Crystal, Space group, Case, Method, Remark, Result, experiment
Ta-Mo compound Ta3Mo5, "R32, #155", -, LDA+SOC, -, mean density of states in a window of roughly ±0.2 eV centred on E_F 0.845 states/eV per atom, -
WO3 (tungsten oxide), "P4/nmm, #129", -, DFT-r2SCAN, -, average volume per atom 14.0 Å3/atom, volume = 13.83 Å³/atom (diffraction)
ZnPb3Se2Te2, "R3m, #160", -, DFT-r2SCAN, -, average volume per atom 30.4 Å3/atom, -
La-Pt-Pd compound La2Pt3Pd4, "Fmmm, #69", -, r²SCAN-L, -, calculated bandgap energy 0.00 eV, -
Co-Cu-Al compound CoCu3Al, "I4mm, #107", -, AM05, doubtful: it includes the strain energy of another functional's geometry, ΔE_f 0.01 eV atom⁻¹, -
wurtzite MnS, -, spins parallel, rev-vdW-DF2, -, calculated bandgap energy 0.00 eV, -
Sn, "Pm-3n, #223", -, DFT-HSE06, "doubtful: the k-mesh, or the interpolation on it, may be too coarse", mean density of states in a window of roughly ±0.2 eV centred on E_F 0.500 states/eV per atom, -
Ni2CoGaO6 (nickel cobalt gallium oxide), "R3, #146", -, MS1, -, magnetic moment 0.20 μ_B/atom, -
HfPtO4 (hafnium platinum oxide), "C2/m, #12", -, r²SCAN+rVV10, doubtful: it includes the strain energy of another functional's geometry, relative energy E_rel (reference: I41md structure) 183.9 meV per atom, -
PtO, P63mc, -, DFT-r2SCAN, -, ρ 14.36 g/cm3; mean NN distance 1.898 Å; a-axis length 2.823 Å; c-axis length 7.073 Å; shortest interatomic distance involving Pt 1.898 Å, "PtO (tetragonal, P42/mmc): density = 14.1 g/cm³ (298 K)"
Hg2ZnSeTe2, "P3m1, #156", at 2 GPa, TASK, doubtful, extinction coefficient k at 589 nm 0.630, -
PdIr2Si2 (palladium iridium silicide), "P-3m1, #164", -, DFT-PBEsol, -, minimum optical phonon frequency ω_min at the Γ point (imaginary modes negative) 111.5 1/cm, -
SrCaIrAuIn4, "P1, #1", -1% biaxial strain in the (001) plane, DFT-PBEsol, -, mean density of states in a window of roughly ±0.4 eV centred on E_F 0.456 states/eV per atom; strain energy per atom 1.334 meV per atom; average in-plane stress (σ_xx + σ_yy)/2 (tensile > 0) -0.914 GPa, -
Sc-Ti-Pd compound Sc3TiPd4, "I4/mmm, #139", -1% biaxial strain in the (001) plane, rMS-RPBEl, -, mean density of states in a window of roughly ±0.2 eV centred on E_F 0.831 states/eV per atom, -
Ag6ZnGa, P-6m2, at 6 GPa, CHGNet 0.3.0 (machine-learned potential), -, average volume per atom 16.4 Å3/atom, -
Ga2Al4P3As3, "Pm, #6", -0.5% biaxial strain in the (001) plane, MACE-MPA-0+D3(BJ) (machine-learned potential), -, average volume per atom 21.3 Å3/atom, -